Simulation summary

| Crystal | Symmetry | Case | experimental value | Theory | Remark | Result |
|---|---|---|---|---|---|---|
| Sc2MgO4 | R3m | - | - | DFT-LDA | - | hole effective mass m_h* harmonically averaged over directions 1.017 mₑ |
| Hf2TiN | P63/mmc | - | - | MACE-MPA-0 (machine-learned potential) | without LO-TO splitting | highest optical phonon frequency at Γ 438 cm-1 |
| SrZnNCl | Cm | - | - | vdW-DF-cx | - | average volume per atom 17.6 A^3/atom |
| AlSCl | P3m1 | uniaxial [1-100] strain of +1.5% | - | rVV10 | - | calculated E_g (direct) 3.451 eV |
| Cu2CdGeS2Se2 | Fmm2 | under biaxial strain of -3.6% in the (001) plane | - | HSE06 hybrid DFT | - | a 7.672 angstrom; unit-cell parameter b 7.734 angstrom; lattice parameter c 11.37 angstrom; ρ 5.259 g/cm^3; mean nearest-neighbor separation 2.323 angstrom; shortest center-to-vertex distance in the S coordination polyhedron 2.251 angstrom |
| CsBaCl3 | P4/mbm | - | - | r2SCAN meta-GGA | - | largest normal-mode wavenumber at the simulation cell's Brillouin-zone center 219.0 cm-1 |
| Ge9Si5 | R3m | - | - | GGA-PBEsol | - | calculated band gap E_g 0.36 eV |
| Ag3AuSe2 | R32 | +1% uniaxial strain along [11-20] | unstrained Ag3AuSe2 (I4132): band gap = 0.9 eV (powder, diffuse reflectance) | r2SCAN meta-GGA | - | calculated E_g (direct) 0.673 eV |